Compound; Space group; System; Theory; Remark; Result; measured
Hg4S3Te; I-42m; Fmm2 order; Stillinger-Weber (force field); -; "modulus of rigidity (Hill average) 20.84 GPa; Young's modulus E in the Hill approximation 56.08 GPa; maximum phonon frequency at Γ (simulation cell) 340.6 cm^-1; energy relative to the ordered P-4m2 structure 1.151 meV atom⁻¹; polycrystalline Poisson's ratio ν (Hill average) 0.346; longitudinal wave velocity of the polycrystalline aggregate 3.349 km s⁻¹"; -
Ga3As2Sb; P3m1; same cell size and shape as In3As2Sb; PET-OMAD-S (machine-learned potential); -; "modulus of rigidity (Hill average) 25.01 GPa; Young's modulus E in the Hill approximation 51.76 GPa; single-crystal elastic constant C11 53.57 GPa; single-crystal elastic constant C12 2.62 GPa; single-crystal elastic constant C13 -0.40 GPa; single-crystal elastic constant C33 56.17 GPa"; -
Te3MoO12; R-3; -; PET-OMAD-S (machine-learned potential); -; "modulus of rigidity (Hill average) 82.96 GPa; Young's modulus E in the Hill approximation 196.1 GPa; single-crystal elastic constant C11 207.7 GPa; single-crystal elastic constant C12 26.47 GPa; single-crystal elastic constant C13 74.29 GPa; single-crystal elastic constant C33 160.1 GPa"; -
LiGaS2; P3m1; -; PET-MAD-S 1.6 (machine-learned potential); -; "modulus of rigidity (Hill average) 19.44 GPa; Young's modulus E in the Hill approximation 50.62 GPa; single-crystal elastic constant C11 84.10 GPa; single-crystal elastic constant C12 38.45 GPa; single-crystal elastic constant C13 20.02 GPa; single-crystal elastic constant C33 65.48 GPa"; -
Cs2AgAlBr6; Fm-3m; -; PBE; -; "modulus of rigidity (Hill average) 6.01 GPa; Young's modulus E in the Hill approximation 16.55 GPa; single-crystal elastic constant C11 25.99 GPa; single-crystal elastic constant C12 20.47 GPa; single-crystal elastic constant C44 10.06 GPa"; -
ScGa2AlO6; R3; -; MACE-MPA-0 (machine-learned potential); -; "modulus of rigidity (Hill average) 85.11 GPa; Young's modulus E in the Hill approximation 222.3 GPa; single-crystal elastic constant C11 336.0 GPa; single-crystal elastic constant C12 155.5 GPa; single-crystal elastic constant C13 113.1 GPa; single-crystal elastic constant C33 296.0 GPa"; -
wurtzite aluminum phosphide; P6_3mc; -; GFN1-xTB (tight binding); -; "modulus of rigidity (Hill average) 36.86 GPa; Young's modulus E in the Hill approximation 93.80 GPa; single-crystal elastic constant C11 122.9 GPa; single-crystal elastic constant C12 48.36 GPa; single-crystal elastic constant C13 33.71 GPa; single-crystal elastic constant C33 140.2 GPa"; -
Sc2CS; R3m; -; PET-MAD-S 1.6 (machine-learned potential); -; "modulus of rigidity (Hill average) 19.20 GPa; Young's modulus E in the Hill approximation 53.29 GPa; single-crystal elastic constant C11 118.3 GPa; single-crystal elastic constant C12 60.57 GPa; single-crystal elastic constant C13 49.36 GPa; single-crystal elastic constant C33 158.5 GPa"; -
Pt3Fe; Pm-3m; on the lattice of Ni3Fe; EAM (force field); -; "modulus of rigidity (Hill average) 63.08 GPa; Young's modulus E in the Hill approximation 183.3 GPa; single-crystal elastic constant C11 670.0 GPa; single-crystal elastic constant C12 636.8 GPa; single-crystal elastic constant C44 140.5 GPa; polycrystalline Poisson's ratio ν (Hill average) 0.453"; -
Zr3N4; Fd-3m; -; MACE-MPA-0 (machine-learned potential); -; "modulus of rigidity (Hill average) 61.14 GPa; Young's modulus E in the Hill approximation 164.4 GPa; single-crystal elastic constant C11 230.9 GPa; single-crystal elastic constant C12 148.3 GPa; single-crystal elastic constant C44 79.53 GPa; polycrystalline Poisson's ratio ν (Hill average) 0.344"; Zr3N4 (Pnma): Young's modulus = 171.5 GPa (film, mean of five paired hardness and modulus readings)
rock salt chromium nitride; Fm-3m; -; PET-OMat-S (machine-learned potential); not the ground state; "modulus of rigidity (Hill average) 136.0 GPa; Young's modulus E in the Hill approximation 332.8 GPa; single-crystal elastic constant C11 452.7 GPa; single-crystal elastic constant C12 74.20 GPa; single-crystal elastic constant C44 108.8 GPa; polycrystalline Poisson's ratio ν (Hill average) 0.223"; "Young's modulus = 400 GPa (B1-NaCl); CrN (Fm-3m): C11 = 540 GPa (film, X-ray diffraction strain analysis of a polycrystalline coating), Poisson's ratio = 0.22 (film)"
ordered Ge0.9Si0.1; I-4m2; -; GFN1-xTB (tight binding); -; "modulus of rigidity (Hill average) 34.14 GPa; Young's modulus E in the Hill approximation 87.87 GPa; single-crystal elastic constant C11 117.7 GPa; single-crystal elastic constant C12 39.07 GPa; single-crystal elastic constant C13 50.68 GPa; single-crystal elastic constant C33 102.4 GPa"; -
L10 NiFe; P4/mmm; -; PET-OMat-S (machine-learned potential); -; "modulus of rigidity (Hill average) 85.11 GPa; Young's modulus E in the Hill approximation 219.1 GPa; single-crystal elastic constant C11 327.0 GPa; single-crystal elastic constant C12 28.86 GPa; single-crystal elastic constant C13 140.7 GPa; single-crystal elastic constant C33 283.4 GPa"; -
ordered AlP0.2As0.8; R3m; -; PET-MAD-S 1.6 (machine-learned potential); -; "modulus of rigidity (Hill average) 41.04 GPa; Young's modulus E in the Hill approximation 103.0 GPa; polycrystalline Poisson's ratio ν (Hill average) 0.255; Vickers hardness H_V from an empirical formula 6.197 GPa; longitudinal wave velocity of the polycrystalline aggregate 6.016 km s⁻¹; shear sound speed (polycrystalline) 3.450 km s⁻¹"; -
PdNi3Si2; P-3m1; -; SevenNet-0 (machine-learned potential); -; "modulus of rigidity (Hill average) 34.67 GPa; Young's modulus E in the Hill approximation 98.74 GPa; single-crystal elastic constant C11 289.1 GPa; single-crystal elastic constant C12 238.4 GPa; single-crystal elastic constant C13 158.1 GPa; single-crystal elastic constant C33 281.6 GPa"; -
rock salt lead sulfide; -; relaxed from the rocksalt structure; PBEsol; -; "modulus of rigidity (Hill average) 33.25 GPa; Young's modulus E in the Hill approximation 84.28 GPa; single-crystal elastic constant C11 149.6 GPa; single-crystal elastic constant C12 15.85 GPa; single-crystal elastic constant C44 19.98 GPa"; shear modulus = 31.9 GPa (295 K, Voigt-Reuss-Hill average of measured elastic constants), Young's modulus = 70.4 GPa (ultrasonic pulse echo), C11 = 127 GPa (galena, single crystal, 298 K), C12 = 29.8 GPa (300 K), C44 = 24.8 GPa (galena, single crystal, 298 K)